DD-RSH-CAM run on orthorhombic LaScO3 (Pnma), +1.2% uniaxial strain along [010] finished: calculated smallest direct gap = 7.360 eV; vs experimental value: unstrained LaScO3 (Pnma): band gap = 6.0 eV (onset of optical conductivity)
r²SCAN+SOC run on MoC (Cmcm), at 12 GPa finished: volume = 10.5 Å³/atom
vdW-DF3-opt2 run on tetragonal ZrAu5P (No. 123) finished: formation energy = -0.11 eV/atom
AM05 run on Cs2Rb2NaAg3S4 (Fmm2) finished: formation energy = -0.66 eV/atom
r2SCAN run on rhombohedral K2SnTeO6 (No. 146) finished: lowest optical phonon at the zone centre (negative if imaginary) = 131.9 cm⁻¹, mean electronic relative permittivity = 3.010, long-wavelength refractive index (mean over directions) = 1.735, birefringence (extraordinary less ordinary index) = -0.162
HSE12 run on rhombohedral YHBrI (No. 160) finished: calculated smallest direct gap = 4.530 eV
HSE06 run on rhombohedral ordered SrTe0.25Se0.75 (No. 166) finished: calculated band gap = 2.55 eV
vdW-DF3-opt2 run on cubic ScZrW4 (No. 216) finished: formation energy = -0.06 eV/atom